Computed values

crystal & space group & functional & atomic volume [Å^3/atom] & observed \\
\hline
orthorhombic Ag1 Hf1 Rb1 Te3 & Cmcm & r2SCAN+rVV10 & 31.1 & Ag1 Hf1 Rb1 Te3 (P21/m): volume 31.51 Å³/atom (diffraction) \\
orthorhombic Au1 Sb1 Te1 & Pca2$_{1}$ & r2SCAN+D4 & 28.6 & - \\
RaSrSb & I4/mmm & DFT (PBEsol) & 40.8 & - \\
rhombohedral Se1 Tl2 & R$\bar{3}$m & r2SCAN meta-GGA & 34.0 & - \\